First-principles data

According to PBEsol, CaScCu2Ga2 (P-3m1, trigonal) (remark: without LO-TO splitting) has a highest optical phonon frequency at Γ of 246 cm-1.
According to rVV10, HfSn2S4Se2 (Cm, monoclinic) (-1.2% biaxial strain in the (001) plane) (remark: without LO-TO splitting) has a highest optical phonon frequency at Γ of 313 cm-1.
At the PBEsol level, ordered Si0.5Ge0.5 (P3m1, trigonal) (remark: without LO-TO splitting) shows a highest optical phonon frequency at Γ of 406 cm-1. Experimentally, Si0.5Ge0.5 (diamond-type random alloy, Fd-3m) has a highest zone-centre phonon of 490 cm⁻¹ (film, 300 K, Raman scattering).
According to MACE-MPA-0 (machine-learned potential), In5As2Sb3 (R3m) (remark: without LO-TO splitting) has a highest optical phonon frequency at Γ of 196 cm-1.
At the r2SCAN level, Bi2GeO5 (Cmc21) (+2% biaxial strain in the (001) plane) (remark: without LO-TO splitting) shows a highest optical phonon frequency at Γ of 853 cm-1.
At the r2SCAN level, ordered Sn0.625Ge0.375 (P1, triclinic) (remark: without LO-TO splitting) shows a highest optical phonon frequency at Γ of 217 cm-1.
According to PET-OMAD-S (machine-learned potential), ordered Ge0.5Si0.5O2 (Cmmm, orthorhombic) (remark: without LO-TO splitting) has a highest optical phonon frequency at Γ of 862 cm-1.
At the MACE-MPA-0 (machine-learned potential) level, BGaAlP3 (P3m1, trigonal) (remark: without LO-TO splitting) shows a highest optical phonon frequency at Γ of 548 cm-1.
According to HISS, Ga4AlAs3N2 (C2, monoclinic) (remark: without LO-TO splitting) has a highest optical phonon frequency at Γ of 603 cm-1.
According to r2SCAN, BAl3P3As (Pmm2, orthorhombic) (remark: without LO-TO splitting) has a highest optical phonon frequency at Γ of 630 cm-1.
At the r2SCAN level, PbGe8Si3 (P3m1) (remark: without LO-TO splitting) shows a highest optical phonon frequency at Γ of 390 cm-1.
At the PET-OMat-S (machine-learned potential) level, GeSiC (Imm2, orthorhombic) (remark: without LO-TO splitting) shows a highest optical phonon frequency at Γ of 658 cm-1.
At the HSE06 level, Hf2GaC (P6_3/mmc, hexagonal) (remark: without LO-TO splitting) shows a highest optical phonon frequency at Γ of 615 cm-1.
According to r2SCAN, Co4PtAl5 (P4/mmm, tetragonal) (+2.25% shear strain between [110] and [001]) (remark: without LO-TO splitting) has a highest optical phonon frequency at Γ of 424 cm-1.
At the r2SCAN+D3(BJ) level, zinc-blende BeSe (F-43m) (remark: without LO-TO splitting) shows a highest optical phonon frequency at Γ of 505 cm-1. In experiments on BeSe (F-43m), the highest zone-centre phonon is 501 cm⁻¹ (film, Raman scattering).
At the r2SCAN level, Cd2ZnS3 (P3m1, trigonal) (remark: without LO-TO splitting) shows a highest optical phonon frequency at Γ of 327 cm-1.